First-principles data

compound	space group	system	functional	result	measured
2H-copper indium oxide (10-10)	P6₃/mmc	-	r2SCAN+U	ionization potential 5.51 eV	-
tetragonal Sr₄Bi₂Te	I-42d	carriers: both	HSE	electron mass in HSE06, in the lightest direction 0.10 mₑ; electron mass in HSE06, in the heaviest direction 0.15 mₑ; density-of-states mass of the electrons in HSE06 0.12 mₑ; assured density-of-states mass of the electrons in HSE06 0.12 mₑ; complexity factor of the electrons in HSE06 0.9; assured complexity factor of the electrons in HSE06 0.9	-
La10Se9S10	P-4	-	HSE	calculated band gap 0.56 eV	-
orthorhombic lanthanum orthoborate (LaBO₃)	Pmma	-	HSE	calculated least direct gap 6.19 eV; calculated band gap with spin-orbit coupling 6.19 eV	-
trigonal KLiZn₂As₂	P-3m1	-	HSE	calculated band gap 1.19 eV	-
BaPb4Se5	I4/m	-	r2SCAN+rVV10	volume 30.4 Å³/atom	-
monoclinic Pt₂SnSiSe₂	P2₁	-	r2SCAN+rVV10	volume 19.2 Å³/atom	-
Lu6WO12	R-3	-	HSE	formation energy -3.40 eV/atom	-
trigonal Cu₄Mn₁₃Al₁₁Te₃₂ (0001)	P3m1	-	r2SCAN+rVV10	surface energy 0.16 J/m2	-
rhombohedral HfNbC₂ (10-14)	R-3m	-	r²SCAN	surface energy 1.67 J/m2	-
orthorhombic MgTiB₄	Pmmm	-	r²SCAN	calculated band gap 0.00 eV	-
Cs2SnF6	P-3m1	-	r²SCAN	magnetic moment 0.00 μB/atom	-
orthorhombic KV₄O₁₀F (310)	Cmc2₁	-	r²SCAN	surface energy 0.29 J/m2	-
Ti7Si4N13	R-3m	-	GGA-PBEsol	shear modulus 88 GPa; Young's modulus 209 GPa	-
Th3P4-type Th₃Sb₄	-	temperature: 600, carriers: electrons, doping: 19	AMSET, without screening, in r2SCAN with spin-orbit coupling	mobility of electrons at 600 K by AMSET 130 cm²/(V s); Seebeck coefficient with 10¹⁹ electrons per cm³ at 600 K by AMSET -69 μV/K; peak power factor with electrons at 600 K by AMSET 29.7 μW/(cm K²)	-
CaNiGa2	Cmcm	-	r2SCAN+rVV10	volume 17.7 Å³/atom	volume 18.29 Å³/atom (293 K, diffraction)
CaZr(AsO4)2	I-4m2	-	an optimally tuned hybrid (PBE-based)	tuned share of exact exchange at short range 28.8 %; spread of the Wannier function that it's tuned on 1.98 Å²	-
trigonal CaMn₂O₃ (01-12)	P-3m1	-	r2SCAN+U	ionization potential 3.71 eV	-
(SF3)(BF4)	P3m1	-	rev-vdW-DF2	density 2.14 g/cm³; energy above competing phases 14 meV/atom	-
cubic LaPdBi	F-43m	temperature: 300, mass of: La, mass: 227.0	Boltzmann equation in the hybrid HSE06, with La's mass set to 227	share of the lattice thermal conductivity that is tunnelling between modes at 300 K by the Boltzmann equation in HSE06, with one element's mass changed 1.18 %; share of the heat-carrying phonons' scattering that is by four-phonon collisions at 300 K by the Boltzmann equation in HSE06, with one element's mass changed 16.5 %; free path beyond which half of the heat is carried at 300 K by the Boltzmann equation in HSE06, with one element's mass changed 21.3 nm; lattice thermal conductivity along a at 300 K by the Boltzmann equation in HSE06, with one element's mass changed 3.74 W/(m K); lattice thermal conductivity along b at 300 K by the Boltzmann equation in HSE06, with one element's mass changed 3.74 W/(m K); lattice thermal conductivity along c at 300 K by the Boltzmann equation in HSE06, with one element's mass changed 3.74 W/(m K)	-
RuOs2GaAlSi3	P-1	-	r²SCAN	magnetic moment 0.00 μB/atom	-
cubic Au₃TaTe₄	P-43m	-	r2SCAN+rVV10	calculated band gap 1.36 eV	-
olivine-type Mg₂GeS₄	-	-	r2SCAN+rVV10	magnetic moment 0.00 μB/atom	-
monoclinic OsSiTe	P2₁/c	-	r2SCAN+rVV10	calculated least direct gap 1.06 eV	-
AlB3O6	Pnma	-	r²SCAN	magnetic moment 0.00 μB/atom	-
SrY2B15H2	I4/mmm	-	r²SCAN	width of the clear window above the lowest plasmon 0.53 eV; width of the hyperbolic range of photon energy 0.32 eV; chroma C* 19; lightness L* 45; redness a* -8; yellowness b* -18	-
monoclinic Rb₄NaLu₃Ta₂O₁₂	P2₁	-	r2SCANh	energy above competing phases 35 meV/atom	-
orthorhombic BaV₄O₁₁	Cmc2₁	-	r2SCAN+U	magnetic moment 0.00 μB/atom	-
tetragonal MnFeO₂	P-4m2	-	r2SCAN+U	magnetic moment 0.25 μB/atom	-
tetragonal SrLaOs₂Ir₂Si₄	P-4m2	-	r²SCAN	volume 18.0 Å³/atom	-
orthorhombic Pd₂GeAs	Pmn2₁	-	r²SCAN	logarithmic mean energy of the phonons that couple in r2SCAN 11.3 meV; London penetration depth without defects in r2SCAN 52 nm; coherence length without defects in r2SCAN 317 nm; spread of the superconducting gap over the Fermi surface in r2SCAN 45 %; product of λ and the phonons' mean square energy in r2SCAN 107 meV²	-
tetragonal Ti₂Co₂SnTe	P-4m2	-	r2SCAN+rVV10	formation energy -0.56 eV/atom	-